Computed values

* Ni-Au-In compound Ni<sub>2</sub>AuIn<sub>4</sub> (space group R-3m, rhombohedral): PBEsol volume 19.3 A^3/atom
* Zn<sub>2</sub>In<sub>3</sub>AlO<sub>8</sub> (zinc indium aluminum oxide) (space group R-3m, rhombohedral): SevenNet-l3i5+D3(BJ) (machine-learned potential) volume 12.2 A^3/atom
* monoclinic Ag2Au2BaSe8Sn2Sr (space group P2): HSE06 volume 29.0 A^3/atom
* RbCuWO<sub>4</sub> (rubidium copper tungsten oxide) (space group I-4, tetragonal), -3% biaxial strain in the (001) plane: HSE06 volume 19.4 A^3/atom
* wolframite-type manganese tungsten oxide: r2SCAN volume 11.5 A^3/atom [experimental value: volume = 11.50 Å³/atom (diffraction)]
* Ti-Co-Pt-Al compound TiCoPtAl (space group P4<sub>2</sub>22, tetragonal): r2SCAN volume 13.7 A^3/atom
* Sc-Ta-Co compound Sc<sub>2</sub>TaCo (space group Imm2, orthorhombic), +2% biaxial strain in the (010) plane: PET-OMAD-S (machine-learned potential) volume 18.1 A^3/atom
* CaInF<sub>6</sub> (calcium indium fluoride) (space group Fm-3m, cubic), -3% biaxial strain in the (001) plane: PBEsol volume 18.9 A^3/atom